Computed values

With HSE06+D3(BJ), we obtain for a 2D sheet of ordered BiSbSe0.5Te2.5 (uniaxially strained by +3% along a shortest lattice vector) (remark: doubtful: the k-points may have missed a band edge, or a crossing of bands) a theoretical band gap of 0.95 eV.

With DFT-PBEsol, we obtain for α-magnesium orthosilicate (uniaxial strain ∥ [100]: -4.5%, transverse dimensions constant) a theoretical band gap of 4.87 eV. In the lab, unstrained Mg2SiO4 (forsterite, Pnma) shows a band gap of 8.8 eV.

Calculations on MoReS6 [P4/m] with DFT-PBE yield a theoretical band gap of 0.00 eV.

Calculations on a sheet of WMoS4 with LDA (VWN) yield a theoretical band gap of 1.71 eV.

With PW91, we obtain for TaNbS5 [Pm] a theoretical band gap of 0.00 eV.

With HSE06@PBE, we obtain for Ge4SSe3 [Cm] (remark: doubtful: the k-points may have missed a band edge, or a crossing of bands) a theoretical band gap of 1.43 eV. In the lab, GeS0.25Se0.75 (alloy, Pnma) shows a band gap of 1.27 eV (nanostructure, diffuse reflectance).

Calculations on ordered CsCdCl1.5I1.5 [P-4m2] with hybrid DFT (HSE06) yield a theoretical band gap of 1.31 eV.

With HSEsol, we obtain for ordered Zr0.25Ti0.75O2 [P2] (under an applied pressure of 15 GPa) a theoretical band gap of 4.11 eV.

Calculations on calcium chloride [Fm-3m] (+3.38% [110]/[001] shear strain) with HSE06@PBE yield a theoretical band gap of 6.42 eV. Measurements on unstrained CaCl2 (Pnnm) find a band gap of 10.5 eV (single crystal, XPS and quantum yield).

Calculations on a 2D sheet of Hf2ZrS6 (under an in-plane biaxial strain of +1%) with HSE06@PBE yield a theoretical band gap of 2.22 eV.

With PBE+U, we obtain for titanium orthosilicate [F-43m] a theoretical band gap of 4.10 eV.

Calculations on SiS2-type beryllium chloride with GW (G0W0@PBE) yield a theoretical band gap of 9.24 eV.

With rVV10, we obtain for Al2NP [Amm2] a theoretical band gap of 0.00 eV.

Calculations on I-AuBr [I41/amd] (+2% biaxial strain in the (110) plane) with GW (G0W0@PBE) yield a theoretical band gap of 2.49 eV.

Calculations on argutite (germanium dioxide) (+1% strain applied along the [100] axis) with mBJ yield a theoretical band gap of 3.51 eV. Experimentally, unstrained GeO2 (rutile, P42/mnm) has a band gap of 4.6 eV (single crystal, spectroscopic ellipsometry).

Calculations on ScTa3Fe8 [P3m1] (NSP calculation) with DFT (r2SCAN) yield a theoretical band gap of 0.00 eV.

Calculations on a 2D sheet of AsSbSTe2 (under an in-plane biaxial strain of -2%) with LDA (VWN) yield a theoretical band gap of 0.83 eV.

With MS2, we obtain for PbZrO3 [I4/m] a theoretical band gap of 2.45 eV.

Calculations on cinnabar-type mercury selenide with hybrid DFT (HSE06) yield a theoretical band gap of 1.03 eV. Measurements on HgSe (F-43m) find a band gap of 0.0 eV (zero-gap material).

Calculations on HgSnGeO [R3m] with r2SCAN+D3(BJ) yield a theoretical band gap of 0.00 eV.

With hybrid DFT (HSE06), we obtain for AsAlN2 [P3m1] a theoretical band gap of 0.38 eV.

Calculations on ScInO3 [R32] with hybrid DFT (HSE06) yield a theoretical band gap of 4.28 eV.

With PBE0, we obtain for ordered In0.75Ga0.25N [P-43m] a theoretical band gap of 1.68 eV.

With optB88-vdW, we obtain for Ga3B3N5Sb [P3m1] a theoretical band gap of 0.00 eV.